[GGA-PBEsol] triclinic SnLi4SiS6 (space group P1): calculated band gap = 2.38 eV
[GGA-PBEsol] monoclinic W2GeSi3 (space group P21/m): calculated band gap = 0.00 eV
[GGA-PBEsol] tetragonal Ir5W4Mg (space group P4/mmm), (110) facet, slab thickness = 5.9 Å: calculated band gap = 0.00 eV
[HSE06 hybrid DFT] orthorhombic ZnCd2Se3 (space group Imm2), (010) facet, slab thickness = 12.6 Å: calculated band gap = 2.12 eV; vs experiment: bulk ZnCd2Se3 (alloy, P63mc): band gap = 1.99 eV (295 K, photoluminescence)
[HISS] Ba2NiF6, (0001) film, about 9 Å thick (on the ordered crystal's own axes): calculated band gap = 6.98 eV
[optB88-vdW] hexagonal Y2Mg6Ca (space group P6/mmm), (11-20) facet, slab thickness = 13.5 Å: calculated band gap = 0.00 eV
[r2SCAN meta-GGA] tetragonal U2SbN2 (space group I4/mmm), (100) facet, slab thickness = 3.8 Å: calculated band gap = 0.00 eV
[HISS+SOC] orthorhombic HfCo2Ge2 (space group Fmmm): calculated band gap = 0.00 eV
[optB86b-vdW] NiPtFe, (100)-cut slab, thickness ≈ 8 Å, indices referred to the ordered cell: calculated band gap = 0.00 eV
[sX-LDA] triclinic CuAsO2 (space group P-1), two-dimensional structure, thickness of 3 layers: calculated band gap = 2.72 eV
[GGA-PBEsol] hexagonal In5PtY3 (space group P-62m), (10-10) facet, slab thickness = 19.2 Å: calculated band gap = 0.00 eV
[GGA-PBEsol] tetragonal La2Sr (space group I4/mmm), (110) facet, slab thickness = 7.9 Å: calculated band gap = 0.00 eV
[HISS] trigonal InAgP2Se6 (space group P-31c), two-dimensional structure, thickness 1 layer: calculated band gap = 2.31 eV
[HSE06 hybrid DFT] rhombohedral Pt3SrBa3 (space group R-3): calculated band gap = 0.00 eV
[HSEsol] tetragonal GaCoMn (space group I4mm): calculated band gap = 0.00 eV
[HSE06 hybrid DFT] monoclinic Sn2CdPbS4 (space group Pm), two-dimensional structure, thickness of 2 layers: calculated band gap = 0.15 eV
[HSE06 hybrid DFT] trigonal CrRbSe2 (space group P-3m1), (11-20) facet, slab thickness = 7.6 Å: calculated band gap = 1.11 eV
[HSE06 hybrid DFT] cubic HgBaKSb (space group F-43m) (remark: doubtful: the k-points may have missed a band edge, or a crossing of bands): calculated band gap = 1.40 eV
[DFT-LDA] tetragonal MoTi2N3 (space group P4/mmm): calculated band gap = 0.00 eV
[GGA-PBEsol] hexagonal Zn3Au2PdZr3 (space group P-62m), (10-10) facet, slab thickness = 6.4 Å: calculated band gap = 0.00 eV
[r2SCAN meta-GGA] orthorhombic Al2Ru3Ti (space group Cmmm), (010) facet, slab thickness = 12.7 Å: calculated band gap = 0.00 eV
[HSE06 hybrid DFT] cubic Rh3Pu (space group Pm-3m), (111) facet, slab thickness = 9.1 Å: calculated band gap = 0.00 eV; vs experiment: bulk Rh3Pu (AuCu3 type, Pm-3m): band gap = 0 eV (metallic, no gap)
[r2SCAN meta-GGA] tetragonal Ti2FeSi2 (space group P4/mbm), (100) facet, slab thickness = 9.0 Å (remark: doubtful): calculated band gap = 0.00 eV
[DSH] cubic ThCs2Br6 (space group Fm-3m): calculated band gap = 7.07 eV